How well do first-principles methods describe Nowotny–Juza LiZnP?

Volume: lab: 16.08 Å³/atom (diffraction) | calculated: MACE-MPA-0 (machine-learned potential) 15.88 Å³/atom; vdW-DF-cx 15.46 Å³/atom; PBE0 15.64 Å³/atom; PET-OMAD-S+D3(BJ) (machine-learned potential) 14.52 Å³/atom; GGA-PBEsol 15.22 Å³/atom; r2SCAN+D3 15.1 Å³/atom; r²SCAN 15.48 Å³/atom; LDA 14.71 Å³/atom; r2SCANh 15.48 Å³/atom; HSE 15.69 Å³/atom; rVV10 16.05 Å³/atom; GGA-PBE 15.84 Å³/atom; the RPA on the volume (on r2SCAN's orbitals) 15.62 Å³/atom; CHGNet 0.3.0 (machine-learned potential) 15.7 Å³/atom
Electron mobility at 300 K: lab: 5.7 cm²/(V s); 25 cm²/(V s) (1e+16 carriers per cm³, 295 K, Hall mobility, Hall effect) | calculated: PBEsol on HSE06 bands + SOC 239.4 cm²/(V s)
Static dielectric constant: lab: 9.6 (zincblende) | calculated: HSE 14.1; GGA-PBEsol 15.15; GGA-PBE 16.14; r2SCAN+rVV10 13.9; HSEsol 13.6; r²SCAN 14.2